| formula | space group | system | theory | remark | ω_max(Γ) [cm⁻¹] | expt. |
|---|---|---|---|---|---|---|
| trigonal ordered Ge0.25Si0.75 | P3m1 | -2% biaxial strain in the (10-10) plane | SevenNet-0 (machine-learned potential) | without LO-TO splitting | 400 | Ge0.25Si0.75 (diamond-type random alloy, Fd-3m): highest zone-centre phonon = 502 cm⁻¹ (film, 300 K, Raman scattering) |
| hexagonal ordered In0.25Al0.75 | P-6m2 | on the lattice of CdAl3 | WC | without LO-TO splitting | 336 | - |
| orthorhombic AgPtCu2Al8 | C222 | - | MACE-MPA-0 (machine-learned potential) | without LO-TO splitting | 303 | - |
| orthorhombic perovskite magnesium metagermanate | - | - | DFT-PBEsol | without LO-TO splitting | 738 | MgGeO3 (R-3): highest zone-centre phonon = 722 cm⁻¹ (powder, Raman and infrared spectroscopy) |
| orthorhombic ordered Mg0.5Zn0.5Br2 | Cmmm | - | RPBE | without LO-TO splitting | 302 | - |
| MoSe2 | - | sheet, -3% biaxial strain in its plane | DFT-PBE | without LO-TO splitting | 350 | - |
| PdSi2 | P63/mmc | - | PET-OMat-S (machine-learned potential) | without LO-TO splitting | 230 | - |
| ZrSiO4 | Cmmm | - | PET-MAD-S 1.6 (machine-learned potential) | without LO-TO splitting | 862 | ZrSiO4 (zircon, tetragonal, I41/amd): highest zone-centre phonon = 1008 cm⁻¹ (Raman spectroscopy) |
| tetragonal SnSi2C3 | I-4m2 | - | DFT (LDA) | without LO-TO splitting | 814 | - |
| orthorhombic Hf2ZrO6 | Immm | - | SevenNet-0 (machine-learned potential) | without LO-TO splitting | 634 | - |
| orthorhombic hafnium orthosilicate | Cmmm | +1.5% uniaxial strain along [001] | revPBE | without LO-TO splitting | 821 | unstrained HfSiO4 (I41/amd): highest zone-centre phonon = 1022 cm⁻¹ (powder, Raman spectroscopy) |
| tetragonal lithium orthothiophosphate | I-42m | at 2.5 GPa | DFT (r2SCAN) | without LO-TO splitting | 548 | - |
| B5AlN6 | P31m | - | DFT-PBE | without LO-TO splitting | 1041 | - |
| rhombohedral ordered MgS0.5Se0.5 | R-3m | +1.2% biaxial strain in the (11-20) plane | DFT-PBEsol | without LO-TO splitting | 339 | - |
| perovskite cesium calcium chloride | - | - | DFT (LDA) | without LO-TO splitting | 305 | - |
| Al4PAsSb2 | P1 | - | PET-OMat-S (machine-learned potential) | without LO-TO splitting | 384 | - |